monoclinic ordered Sn₀.₅Ge₀.₅Se₀.₂₅Te₀.₇₅ [Cm, monoclinic] by DFT (PBE) (remark: doubtful) => hole conductivity effective mass (directional harmonic mean) 0.210 m_e
cubic ordered BaZr₀.₅Ti₀.₅O₃ [Fm-3m, cubic] by DFT (PBEsol) => ΔH_f -3.3 eV per atom
monoclinic GeN₄Si₂ [P2₁/m, monoclinic], -1.5% equibiaxial strain in (001) by GFN1-xTB (tight binding) => average volume per atom 12 Å³/atom
orthorhombic C [Cmcm, orthorhombic] by DFT-LDA => lowest q = 0 optical phonon frequency ν_opt (minus sign if imaginary) 235.9 cm-1
Ru4N [Pm-3m], on the lattice of Fe4N by DFT (PBEsol) (remark: without LO-TO splitting) => top zone-centre optical mode 776 cm-1
MnP-type AsFe [Pnma, orthorhombic], under 10 GPa pressure by DFT-LDA (remark: doubtful) => density of states within about 0.2 eV of the Fermi energy 0.459 states/eV per atom
tetragonal CNNb₂ [P4/mmm, tetragonal] by PET-OMat-S (machine-learned potential) => average volume per atom 11 Å³/atom
tetragonal ClFSn [P4/nmm, tetragonal] by AM05 => K_0 54 GPa
SrAl2HfO6 [R32] by DFT (PBE) => computed direct band gap 3.792 eV
rhombohedral ordered Ba₀.₅Ca₀.₅CO₃ [R-3m, rhombohedral] by MACE-MPA-0 (machine-learned potential) (remark: without LO-TO splitting) => top zone-centre optical mode 1425 cm-1 [observed: Ba0.5Ca0.5CO3 (P21/m): highest zone-centre phonon = 1511 cm⁻¹ (295 K, Raman scattering)]
tetragonal Bi₂CrIrO₆ [P4mm, tetragonal] by r²SCAN+rVV10 (remark: doubtful) => density of states within about 0.2 eV of the Fermi energy 0.111 states/eV per atom, spin polarization ratio near the Fermi energy 42.80 %
hcp Cd by DFT (PBEsol) => density of states within about 0.2 eV of the Fermi energy 0.222 states/eV per atom, average band velocity magnitude at E_F 14.18 10⁵ m/s
rhombohedral Al₅N₆Sc [R3, rhombohedral], +3% equibiaxial strain in (11-20) by DFT-LDA => ε_zz (z normal to the (11-20) plane) -2.393 %
monoclinic B₄Co₂NiPt [Pm, monoclinic], -0.5% equibiaxial strain in (100) by r2SCAN meta-GGA => average volume per atom 8 Å³/atom
GaAlN2 [P3m1] by GW (G0W0@PBE) => computed direct band gap 3.917 eV
Mn4CoGeC2 [Fmm2] by DFT (PBE) => ΔH_f 0.1 eV per atom